* K4CuO4 in I-4: DFT-r2SCAN density 2.66 g/cm³, cohesive energy 3.11 eV/atom
* divanadium pentoxide in I4_1: DFT-PBE theoretical least direct gap 2.98 eV [measured: V2O5 (Pmmn): smallest direct gap 2.3 eV (powder, diffuse reflectance)]
* Mg3CdS4 in Pmn2_1: HSEsol theoretical band gap 3.8 eV
* RaAg4Sn2Sb2 in I4/mmm: r2SCAN+rVV10 theoretical band gap 0.0 eV
* Sr2ZnBi2 in Pmmn: r2SCAN+rVV10 density 6.58 g/cm³, energy above competing phases 9 meV/atom, cohesive energy 2.98 eV/atom, states at Fermi level 0.02 per eV per atom
* RbBiF4 in I4_1md: DFT-r2SCAN volume 18 Å³/atom
* Ba2RuO3(BO3) in P63mc: DFT-r2SCAN volume 14 Å³/atom
* B2O3 in I213: DFT-PBE volume 16 Å³/atom [measured: B2O3 (P3121): volume 9.05 Å³/atom (diffraction)]
* Li5Mn4N6 in Cm: DFT-r2SCAN largest atomic moment 3.16 μB, magnetisation 0.00 T, lead of parallel spins over the best other order -114 meV per magnetic atom
* Sc6ReO12 in R-3: DFT-r2SCAN theoretical least direct gap 0.60 eV
* Mn5Ge3C in P63/mcm: DFT-PBE volume 12 Å³/atom
* cobaltous oxide in P6_3/mmc: r2SCAN+U spin polarisation of a current along its best direction 0.0 %, largest altermagnetic splitting 0.00 eV, mean altermagnetic splitting 0.000 eV
* lanthanum diselenide in P2_1/c: r2SCAN+rVV10 volume 26 Å³/atom
* TlI7 in Pbam: r2SCAN+rVV10 formation energy -0.2 eV/atom
* YbHfF6 in Fm-3m: DFT-r2SCAN magnetic moment 0.0 μB/atom
* zinc germanium diphosphide in Pmc2_1: DFT-HSE06 magnetic moment 0.0 μB/atom